| crystal | symmetry | system | method | remark | calculated band gap [eV] | experiment |
|---|---|---|---|---|---|---|
| A15 Nb3Si | Pm-3n | +1% biaxial strain in the (001) plane | HSE06 | - | 0.0 | unstrained Nb3Si (A15, Pm-3n): band gap = 0 eV (a metal, no gap) |
| B4PAsSb2 | I-42m | +1.5% biaxial strain in the (001) plane | PBEsol | - | 0.6 | - |
| VNi2Si2 | I4/mmm | on the lattice of TaNi2Si2 | HSE06 | - | 0.0 | - |
| Mg-Ir-Sn compound MgIr$_2$Sn$_2$ | P$\bar{3}$m1, #164 | biaxial ε$_∥$ = +1.5%, (11$\bar{2}$0) plane | r2SCAN+rVV10 | - | 0.0 | - |
| TiIrP (titanium iridium phosphide) | P$\bar{6}$2m, #189 | - | HSE06 | - | 0.0 | - |
| Sn2ZnO3 | P21/m | - | PBEsol | - | 1.7 | - |
| Sn$_2$TiS$_2$Se$_4$ | P$\bar{3}$m1, #164 | biaxial ε$_∥$ = +3%, (0001) plane | r2SCAN+D3(BJ) | - | 0.3 | - |
| Pt-Cu compound Pt$_3$Cu$_2$ | R$\bar{3}$m, #166 | P = 4 GPa | HSE06 | - | 0.0 | - |
| Li2CdSiSe3Te | Cm | - | r2SCAN-L | - | 1.7 | - |
| InGa2As3 | P63mc | on the lattice of InGa2P3 | r2SCAN0 | - | 2.1 | - |
| SbAsTeSe$_2$ | Cm, #8 | - | HSE06+D3(BJ) | - | 0.8 | - |
| LiAgGa$_2$S$_4$ (lithium silver gallium sulfide) | I$\bar{4}$, #82 | - | r2SCAN+D3(BJ)-ATM | - | 2.6 | - |
| Ga$_2$Al$_2$N$_3$As | Pm, #6 | - | HSE06 | doubtful | 0.3 | - |
| La-Ce-Ir-Ga compound LaCeIr$_2$Ga$_6$ | Amm2, #38 | - | r2SCAN | - | 0.0 | - |
| NiAs-type TiAs | P63/mmc | +3% shear strain between [11-20] and [1-100] | HSE12s | - | 0.0 | - |
| In$_2$Al$_2$N$_3$P | Cm, #8 | [001] axis strained by +1.5%, remaining dimensions unchanged | r2SCAN | - | 0.0 | - |
| ε-InSe | - | [11$\bar{2}$0] axis strained by +1.5%, remaining dimensions unchanged | HSE06+D3 | - | 1.1 | unstrained InSe (P-6m2): band gap = 1.31 eV (4 K, near-band-edge photoluminescence peak) |
| Ba2Sr2Zn4Si3Ge | I4mm | - | HSE06 | - | 0.0 | - |
| C40 TaGe$_2$ | - | P = 20 GPa | HSE06 | - | 0.0 | TaGe2 (C40, P6222) at ambient pressure: band gap = 0 eV (a metal, no gap) |
| RhPdO$_2$ (rhodium palladium oxide) | R$\bar{3}$m, #166 | -3% [11$\bar{2}$0] uniaxial strain | rev-vdW-DF2 | - | 0.0 | unstrained RhPdO2 (R-3m): band gap = 0 eV (metallic, no gap) |
| HfTiCo2W2 | Imm2 | - | HSE06 | - | 0.0 | - |
| HgZn$_3$S$_4$ (mercury zinc sulfide) | Cm, #8 | - | DSH | - | 2.8 | - |
| CrNi$_2$PtN (chromium nickel platinum nitride) | P4/mmm, #123 | - | HSE06 | - | 0.0 | - |
| PdNiO$_2$ (palladium nickel oxide) | R$\bar{3}$m, #166 | +1% (0001) biaxial strain, out-of-plane dimension fixed | HSE06 | - | 0.0 | - |
| Ca$_2$PI | R3m, #160 | - | r2SCANh | - | 2.6 | - |
| ZnS (zinc sulfide) | P3m1, #156 | biaxial ε$_∥$ = +0.8%, (0001) plane | GW (G0W0@PBE) | - | 3.3 | unstrained ZnS (phase not stated): band gap = 3.68 eV (300 K, direct) |
| ZrSnO$_4$ (zirconium tin oxide) | Cmmm, #65 | P = 8 GPa | QSGW | - | 5.4 | - |
| ZrSn3S6Se2 | R-3m | on the lattice of TiSn3S6Se2 | HSE06 | - | 1.2 | - |
| KSeO2F | P21/m | - | OFR2 | - | 3.2 | - |
| SnPtSe$_4$ (tin platinum selenide) | P2/m, #10 | - | HSE03 | - | 0.0 | - |
| Y$_2$Ti$_2$SiGe | Imma, #74 | - | r2SCAN | - | 0.0 | - |
| Ag-Pt-Zn-Ga compound AgPt$_2$Zn$_2$Ga$_2$ | R$\bar{3}$m, #166 | - | HSE06 | - | 0.0 | - |